Computed values

Calculations on RbCuTiN2 (space group P-4m2) (+3% uniaxial strain along [100], other dimensions held) with LDA yield a computed smallest valence-to-conduction band gap at the same k-point of 0.881 eV.
Calculations on hexagonal CoPd (space group #187) with PBEsol yield a DOS near EF (about ±0.2 eV) of 1.029 states/eV per atom, a ⟨vF⟩ of 3.305 10⁵ m/s, a spin polarisation near the Fermi level of -73.70 % and a max. atomic spin moment ms of 1.912 μ_B. When Co0.5Pd0.5 (alloy, Fm-3m) is measured, the ordered moment is 1.97 μB (for Co, magnetic diffuse neutron scattering).
Calculations on a nanosheet of ordered AlSe0.5S0.5 (biaxially strained in plane by +1.5%) with HSE06 yield a computed smallest valence-to-conduction band gap at the same k-point of 3.479 eV.
Calculations on rhombohedral ordered Mg0.2Zn0.8O (space group #166) with r2SCAN yield a lattice parameter along the a axis of 3.014 Å, a length of lattice vector c of 36.88 Å, a mass density of 6.279 g cm⁻³, an average nearest-neighbor distance of 2.125 Å, a minimum distance from Zn to its nearest neighbors of 2.135 Å and a maximum first-shell bond length around zinc of 2.145 Å.
Calculations on YSc2InN4 (space group P2/m) with RPBE yield a hole effective mass mh* harmonically averaged over directions of 0.421 mₑ.
Calculations on trigonal TiSiC2 (space group #156) with PBE+D2 yield a frequency of the lowest Γ-point optical mode (negative values denote imaginary frequencies) of 194.4 1/cm.
With PBE, we obtain for CuGaS2 (space group P3m1) (+2% biaxial strain in the (10-10) plane) an atomic volume of 19.9 Å^3/atom. Experiment gives unstrained CuGaS2 (I-42d) a volume of 18.72 Å³/atom (diffraction).
With rigid-ion Morse (force field), we obtain for SnGeO4 (space group P21/c) (+0.75% biaxial strain in the (100) plane) an energy difference ΔE with respect to the unstrained lattice of 1.657 meV atom⁻¹ and an average in-plane stress (tensile positive) of 3.309 GPa.
With PBEsol, we obtain for a nanosheet of MnBi2S4 (biaxially strained in plane by -0.5%) an average nearest-neighbor distance of 2.645 Å, a separation of the outermost nuclei along the surface normal of 9.572 Å, a minimum distance from S to its nearest neighbors of 2.589 Å and a maximum first-shell bond length around sulfur of 2.688 Å.
Calculations on monoclinic NaMgBO3 (space group #15) (-1% uniaxial strain parallel to [100]) with PBEsol yield an atomic volume of 10.0 Å^3/atom. As measured, unstrained NaMgBO3 (C2/c) has a volume of 10.02 Å³/atom (295 K, diffraction).
Calculations on tetragonal Ba2GaTaO6 (space group #123) with PET-OMAD-S (machine-learned potential) yield a compression modulus of 153 GPa.
Calculations on YAl3InN5 (space group Imm2) with r2SCAN yield a mass density of 5.626 g cm⁻³, an average nearest-neighbor distance of 2.082 Å, a lattice parameter along the a axis of 3.016 Å, a b lattice parameter of 4.489 Å, a length of lattice vector c of 15.47 Å and a mean distance between the aluminum site and the 6 closest atoms of 2.112 Å.